| Formula | Space group | Case | Theory | Remark | Result | experiment |
|---|---|---|---|---|---|---|
| β-silver bismuth selenide | - | - | PBE+D3(BJ) | doubtful: the gap is so narrow that the bands may be crossed or inverted | calculated minimum direct band gap 0.803 eV | - |
| FeCoPtNi | Pmmm | +2.4% biaxial strain in the (010) plane | PW91 | - | calculated band-gap energy 0.00 eV | - |
| half-Heusler TiCoAs | - | - | PBE | doubtful | directionally averaged hole effective mass (harmonic mean) 0.714 m0 | - |
| 14H-silicon carbide | - | +0.8% biaxial strain in the (0001) plane | PBEsol | - | elastic strain energy 1.980 meV atom⁻¹; mean in-plane stress σ$_∥$ (positive = tensile) 4.605 GPa | - |
| CoAgBi$_4$ | P2$_1$/c | - | SCAN | - | electronic density of states near the Fermi level (within about 0.4 eV) 0.603 states/eV per atom | - |
| MoCl$_3$ (molybdenum trichloride) | - | 2D sheet, +2.4% biaxial strain in its plane | PBE | doubtful | electron affinity 4.99 eV | - |
| TaSbO$_5$ | Pmma | - | PBEsol | - | a-axis length 3.892 Å; unit-cell edge length b 3.833 Å; c-axis lattice parameter 12.88 Å; crystal density 6.615 g/cm^3; mean NN distance 1.936 Å | - |
| ThTc$_2$Si$_2$ | I4/mmm | +1.6% biaxial strain in the (001) plane, other dimensions held | optB86b-vdW | - | electronic density of states near the Fermi level (within about 0.2 eV) 0.991 states/eV per atom; mean in-plane stress σ$_∥$ (positive = tensile) 4.845 GPa | - |
| ordered Ga$_{0.5}$Al$_{0.5}$N | P3m1 | - | PET-OMAD-S (machine-learned potential) | - | cell volume per atom 10.9 Å³/atom | - |
| rock-salt ScAs | Fm-3m | - | rev-vdW-DF2 | - | electronic density of states near the Fermi level (within about 0.2 eV) 0.134 states/eV per atom | - |
| Ti$_2$PtAl$_5$ | P2 | on the lattice of Ti2NiAl5 | PBEsol | - | electronic density of states near the Fermi level (within about 0.2 eV) 0.561 states/eV per atom | - |
| HgS | P63mc | -1% uniaxial strain along [11-20] | Stillinger-Weber (force field) | - | cell volume per atom 25.0 Å³/atom | unstrained HgS (F-43m): volume = 25.05 Å³/atom (diffraction) |
| Bi$_2$TeI | R-3m | +0.75% biaxial strain in the (0001) plane | PBE+D3(BJ) | - | (0001) out-of-plane strain -0.926 % | - |
| VGe$_2$Sb | R3m | - | PBE | - | electronic density of states near the Fermi level (within about 0.2 eV) 0.749 states/eV per atom; average band velocity magnitude at E$_F$ 2.493 10⁵ m/s | - |
| LiAlTi2O6 | P4/mmm | - | r2SCAN | - | cell volume per atom 10.9 Å³/atom | - |
| beta-tin germanium | - | - | GFN1-xTB (tight binding) | - | electronic density of states near the Fermi level (within about 0.2 eV) 0.407 states/eV per atom; average band velocity magnitude at E$_F$ 12.69 10⁵ m/s; E − E(Cmcm) 391.1 meV atom⁻¹ | - |
| ordered Zn$_{0.25}$Cd$_{0.75}$S | Cm | +1% uniaxial strain along [001] | Stillinger-Weber (force field) | - | elastic strain energy 0.728 meV atom⁻¹; tension-positive uniaxial stress 0.963 GPa | - |
| ordered GaAs$_{0.625}$Sb$_{0.375}$ | Cm | - | PBE+SOC | doubtful: it includes the strain energy of another functional's geometry | E$_{form}$ -0.25 eV atom⁻¹ | - |
| CdI2-type magnesium bromide | - | +0.5% biaxial strain in the (0001) plane | PBE+D3(BJ) | - | elastic strain energy 0.240 meV atom⁻¹; mean in-plane stress σ$_∥$ (positive = tensile) 0.360 GPa | - |
| HfZrS4 | - | sheet | PBE+SOC | - | electron affinity 5.24 eV | - |
| ordered PbZr$_{0.5}$Hf$_{0.5}$O$_3$ | Pmm2 | +2% biaxial strain in the (001) plane | PBEsol | - | CBM effective mass 0.33 m0 | - |
| ordered CrHf$_{0.5}$Zr$_{0.5}$N$_2$ | Cmmm | - | SCAN | - | electronic density of states near the Fermi level (within about 0.2 eV) 0.323 states/eV per atom; spin polarisation near the Fermi level 24.03 %; maximum site-projected spin moment 2.919 μB | - |
| SiGa | I-4m2 | - | PBEsol | - | cell volume per atom 16.5 Å³/atom | - |
| NaCrSe$_2$ | R-3m | - | r2SCAN | - | cell volume per atom 20.6 Å³/atom | volume = 20.50 Å³/atom (300 K, diffraction) |
| NaInO2 | R-3m | - | PBE | doubtful | directionally averaged hole effective mass (harmonic mean) 1.583 m0 | - |
| MgBe$_2$N$_2$ | P-3m1 | - | LDA | without LO-TO splitting | maximum zone-center phonon frequency (no LO-TO splitting) 811 cm-1 | - |
| HfTa$_3$C$_4$ | C2/m | -2% biaxial strain in the (100) plane | PBEsol | - | calculated band-gap energy 0.00 eV | - |
| CsNaPdI2Br4 | I-4m2 | - | WC | - | calculated band-gap energy 0.32 eV | - |
| tetragonal LiYO$_2$ | - | - | HSE06@PBE | - | calculated minimum direct band gap 6.080 eV | - |
| C15 ScAl$_2$ | - | +1.5% uniaxial strain along [111] | r2SCAN | - | electronic density of states near the Fermi level (within about 0.2 eV) 0.554 states/eV per atom | - |
| In$_4$GaAlN$_6$ | Cm | -3.6% uniaxial strain along [100], other dimensions held | r2SCAN | - | directionally averaged hole effective mass (harmonic mean) 0.328 m0; elastic strain energy 15.92 meV atom⁻¹; tension-positive uniaxial stress -10.03 GPa | - |
| polar orthorhombic zirconium dioxide | - | +1.2% uniaxial strain along [100] | HSE06@PBE | - | calculated band-gap energy 5.89 eV | unstrained ZrO2 (phase not stated): band gap = 6.0 eV (298 K) |